Calculated properties

trigonal Mg₄Zn₄S₅Te₃ [No. 156], As_{Te} center (site 3 of 3), 1 in 9 by MACE-MPA-0+D3(BJ) (machine-learned potential) → ΔE_sub 1.00 eV
MgYCu2 [Fm-3m] by rev-vdW-DF2 → bulk modulus 73 GPa
tetragonal Sr₅CaZn₄ [No. 123] by LDA → mean atomic volume 29.4 Å³ per atom
orthorhombic In₂Ga₅As₂Sb₅ [No. 44], Se_{As} center, 1 in 4 by MACE-MPA-0 (machine-learned potential) → ΔE_sub -0.19 eV
rock-salt ScN [Fm-3m], Lu substituting for Sc, 1 in 16 by PBEsol → ΔE_sub 0.46 eV
TiTaSi, (100)-oriented slab, about 11 Å thick (on the ordered crystal's own axes) by r2SCAN → work function Φ 4.09 eV
HfTiNi [Pnma] by PBEsol → density of electronic states g(E) within roughly 0.4 eV on either side of the Fermi level 0.986 states/eV per atom
Nb2SbO7F [Cmmm] by LDA → harmonic average of the effective mass of holes over crystal directions 2.263 m0
orthorhombic LaPdSn₂(1 0 0) [No. 63], 6.7 Å film by PBEsol → γ_surf 1.06 J/m²
NbSnS3Se [P3m1], As substituting for S (site 6 of 6), 1 in 18 by r2SCAN+D3(BJ) → density of electronic states g(E) within roughly 0.4 eV on either side of the Fermi level 0.326 states/eV per atom
hexagonal CaPd₄Ga₆ [No. 187], Au_{Pd} center (9-fold site), 1 in 12 by MACE-MPA-0 (machine-learned potential) → ΔE_sub 0.71 eV
PdCu2Sn2 [P-6m2] by HISS → density of electronic states g(E) within roughly 0.4 eV on either side of the Fermi level 0.225 states/eV per atom
tetragonal ZrTiN₂ [No. 99], neutral Zr_{Ti} center (site 3 of 3), 48-atom cell, from the pure elements by r2SCAN → formation energy E_f -0.11 eV
hexagonal Cu₅In(10-10) [No. 189], 7.9 Å film by LDA → density of electronic states g(E) within roughly 0.2 eV on either side of the Fermi level 0.360 states/eV per atom
monoclinic AlInGa₁₀P₈As₄ [No. 8] by SevenNet-0 (machine-learned potential) → mean atomic volume 22.1 Å³ per atom
cubic CsBaIrH₆ [No. 216] by HLE16 → theoretical largest spacing between adjacent energy levels near the Fermi level 3.834 eV, theoretical highest occupied to lowest unoccupied eigenvalue gap 3.834 eV
monoclinic Pb₃Sn₂Se₂Te₃(1 1 0) [No. 12], 8.3 Å film by LDA → IP 4.84 eV
tetragonal LiAg₃Cl₄ [No. 121] by MACE-MPA-0+D3(BJ) (machine-learned potential) → ΔE_f -0.88 eV atom⁻¹
orthorhombic YNbN₂O(0 1 0) [No. 26], 6.2 Å film by HSE06 → theoretical min. direct gap 2.989 eV
orthorhombic Fe₂Pt₃(1 0 0) [No. 43], 6.9 Å film by HSEsol (remark: doubtful: it includes the strain energy of another functional's geometry) → γ_surf 1.73 J/m²
D022 VAl₃, W_{Al} center (site 2 of 2), 6.67% W by r2SCAN → density of electronic states g(E) within roughly 0.4 eV on either side of the Fermi level 0.442 states/eV per atom
SrSiO3 [Pm-3m] by PBEsol → mean atomic volume 9.8 Å³ per atom; vs experiment: SrSiO3 (C2/c): volume = 14.87 Å³/atom (293 K, diffraction)
orthorhombic WS₂O [No. 67] by HSE12 (remark: doubtful: it relaxed to a cell whose proportions differ from the given one's by over 8%) → mean atomic volume 26.3 Å³ per atom
monoclinic Ca₂Pd₂Ga(0 1 0) [No. 15], 8.5 Å film by PBEsol → density of electronic states g(E) within roughly 0.2 eV on either side of the Fermi level 0.526 states/eV per atom
Pd₂AuZn, (110)-oriented slab, about 9 Å thick, with Cu for the outermost Au by HSE03 → work function Φ 4.54 eV
GaAl2P2Sb [Imm2], Bi substituting for Sb, 1 in 5 by B1WC → theoretical largest spacing between adjacent energy levels near the Fermi level 1.423 eV, theoretical highest occupied to lowest unoccupied eigenvalue gap 1.423 eV
InTe [R-3m], sheet, 3 layers by r2SCAN+D4+SOC → harmonic average of the effective mass of holes over crystal directions 6.295 m0
cubic Ba₃SiO₅ [No. 215], Sb_{Si} center, 1 in 4 by HSE06 → theoretical largest spacing between adjacent energy levels near the Fermi level 2.213 eV, theoretical highest occupied to lowest unoccupied eigenvalue gap 1.234 eV, cell spin magnetic moment 1 Bohr magnetons, maximum site-projected spin moment 0.142 Bohr magnetons
cubic HfCrRuAl(1 1 0) [No. 216], 11.0 Å film by HSE06 → net spin moment 0.73 μ_B/atom
B2 ScZn by SevenNet-l3i5 (machine-learned potential) → ΔE_f -0.39 eV atom⁻¹; vs experiment: formation enthalpy = -83 kJ/mol (298 K, high-temperature direct synthesis calorimetry)
tetragonal MgPd₄Zn₃ [No. 123], Pb_{Mg} center, 25% Pb by HSE06 → density of electronic states g(E) within roughly 0.4 eV on either side of the Fermi level 0.214 states/eV per atom
monoclinic Sr₂CdTeO₆(0 1 0) [No. 12], 5.7 Å film by r2SCAN → IP 5.98 eV